DFT results

Formula, Symmetry, System, Functional, Remark, Result, observed
CoNi4, R-3m, -, r2SCAN-L, -, net magnetic moment 0.86 μB/atom, -
SmInTe₂, "R3̄m, No. 166", -, PBEsol+SOC, -, calculated band gap 0.00 eV, -
MgZn₃O₄, "Cm, No. 8", -, GGA-PBEsol, -, mean electron effective mass 0.20 m_e, -
Sb₂O₃ (antimony sesquioxide), "P6₃mc, No. 186", at 4 GPa, GGA-PBEsol, -, hole mass (harmonic mean over directions) 0.802 m_e, -
BaSrLaTaO6, Cm, -3% uniaxial strain along [001], GGA-PBEsol, -, volume 15.3 Å³/atom, -
C₁₄H₁₆Cu₂N₈S₄, "P1̄, No. 2", at 1.5 GPa, r2SCAN+D3(BJ), -, volume 9.9 Å³/atom, "C14H16Cu2N8S4 (P-1) at ambient pressure: volume = 11.05 Å³/atom (100 K, diffraction)"
Nb₂VAu₂, "I4/mmm, No. 139", -, r²SCAN, -, volume 16.8 Å³/atom, -
NpBr3, P63/m, -, PBEsol+U, -, calculated band gap 2.96 eV, -
PuGa, "I4/mmm, No. 139", -, GGA-PBEsol, -, net magnetic moment 2.69 μB/atom, -
FeCo₂PtNi₄, "Pmmm, No. 47", -, EAM (force field), -, shear modulus (Hill average) 64.21 GPa; Young's modulus (Hill average) 172.4 GPa; Poisson's ratio (Hill average) 0.342; longitudinal speed of sound in a polycrystal 4.909 km/s; transverse speed of sound in a polycrystal 2.405 km/s; elastic Debye temperature 358.5 K, -
NiCo₆Al, "P4/mmm, No. 123", -, r2SCAN+rVV10, -, calculated band gap 0.00 eV, -
CdMg₇S₆Se₂, "P3m1, No. 156", +3% biaxial strain in the (0001) plane, r²SCAN, -, "hole mass (harmonic mean over directions) 0.775 m_e; energy relative to the unstrained cell 13.19 meV/atom; mean in-plane stress, positive in tension 2.932 GPa", -
ScRe₅, "C2/m, No. 12", -, MGGAC, -, density of states within about 0.2 eV of the Fermi level 0.742 states/eV per atom, -
CaYCo2Al, Imm2, -, MACE-MPA-0 (machine-learned potential), -, lowest optical phonon at the zone centre (negative if imaginary) 116.1 cm⁻¹, -
Ru2CoAl4, R-3m, -, HSE, -, formation energy -0.52 eV/atom, -
RhGa₂, "P4/mmm, No. 123", -, vdW-DF3-opt2, without LO-TO splitting, highest zone-center phonon frequency 249 cm-1, -
orthorhombic perovskite strontium zirconium trioxide, "Pnma, No. 62", -1.2% uniaxial strain along [100], PET-OMAD-S (machine-learned potential), -, volume 13.6 Å³/atom, unstrained SrZrO3 (Pnma): volume = 13.79 Å³/atom (diffraction)
Co₂MgSi, "Fm3̄m, No. 225", -, PBEsol+SOC, -, calculated band gap 0.00 eV, -
ScAgSnS₄, "Imma, No. 74", -, r²SCAN, -, calculated band gap 0.37 eV, -
SbAlO₃, "R3m, No. 160", -, HSE, -, calculated band gap 4.28 eV, -
LiICl₂, "P6₃/mmc, No. 194", -, PET-OMAD-S (machine-learned potential), -, volume 25.6 Å³/atom, -
Cu₆SnO₈, "Fm3̄m, No. 225", at 6 GPa, r²SCAN, -, lattice constant a 9.041 Å; density 5.645 g/cm³; mean distance to the nearest neighbour 1.912 Å, -
Sr₈RuIrO₁₂, "R3̄, No. 148", -, HSE, -, largest spin moment on one atom 2.101 μB, -
ZrCoSi, "Pnma, No. 62", +2.4% biaxial strain in the (010) plane, optPBE-vdW, -, volume 15.4 Å³/atom, -